crystal  space group  case  functional  remark  result  measured
Hf$_3$As$_4$  I-43d, cubic  -  r²SCAN+rVV10  -  modulus of elasticity in shear 71 GPa; E-modulus 179 GPa  -
Sm$_2$HgO$_4$  C2/m, monoclinic  -  HSE06 with spin-orbit coupling where it matters, over all directions  without spin-orbit coupling  m$_e$* 1.21 m_e  -
Sr$_{16}$CuCo$_7$Te$_8$O$_{48}$  P-1, triclinic  -  r²SCAN+U  -  cell volume per atom 13 Å³ per atom  -
Sr$_{15}$Cu$_8$Ir$_8$SbO$_{48}$  P1, triclinic  -  r²SCAN+U  -  formation energy -1.8 eV per atom  -
ordered V$_3$Ge$_{0.5}$Si$_{0.5}$  Pm-3, cubic  (210) surface  r2SCAN  -  surface energy 2.4 J/m2  -
1T-ZrS2  P-3m1  -  HSE06  -  calculated band gap 1.7 eV  band gap = 1.68 eV (1T octahedral layered)
RhPtBeZn  F-43m, cubic  (110) surface  r2SCAN  -  surface energy 2.0 J/m2  -
TiNbN2  P63/mmc  (10-11) surface  r2SCAN  -  surface energy 2.0 J/m2  -
Ca$_3$MgFe$_2$(CO$_3$)$_6$  P-1, triclinic  -  r²SCAN+U  -  largest local moment 3.49 Bohr magnetons; μ$_{0M}$ 0.00 T; energy gain of the FM state over the most stable alternative spin configuration -2 meV per magnetic atom  -
Ta$_5$Ga$_2$C$_3$  R-3m, rhombohedral  (0001) surface  r2SCAN  on the Ta side of (0001), next to Ta  r2SCAN E$_{act}$ for H$_2$O_ads dissociation 0.35 eV; energy of the H$_2$O dissociation transition state with the r2SCAN functional -0.423 eV; final-state energy for H$_2$O dissociation onto adjacent sites (r2SCAN) -2.57 eV  -
Cu$_{16}$Ga$_{15}$WSe$_{24}$S$_8$  P1, triclinic  -  r2SCAN  -  bulk elastic modulus 73 GPa  -
CaZn$_2$F$_6$  P-31m, trigonal  (11-22) surface  r2SCAN  -  surface energy 0.6 J/m2  -
thortveitite-type In$_2$Ge$_2$O$_7$  C2/m, monoclinic  start: r²SCAN  G₀W₀@r²SCAN  -  min. E$_g$^dir (G0W0, r2SCAN start) 4.57 eV; energy difference between the lowest direct and fundamental quasiparticle gaps (G₀W₀, r²SCAN starting point) 0.00 eV  band gap = 4.43 eV
CeSmSi  I4/mmm, tetragonal  -  r²SCAN+rVV10  -  density 7.02 g/cm³; energy above the lowest-energy combination of other phases -40 meV/atom; density of states at the Fermi energy 0.87 per eV per atom  -
Zn$_3$SeS$_2$  Cc, monoclinic  -  r2SCAN  -  bulk elastic modulus 74 GPa  -
Sc$_3$Cu$_4$Si$_4$  Immm, orthorhombic  -  r2SCAN  -  net magnetization 0.0 μB/atom  -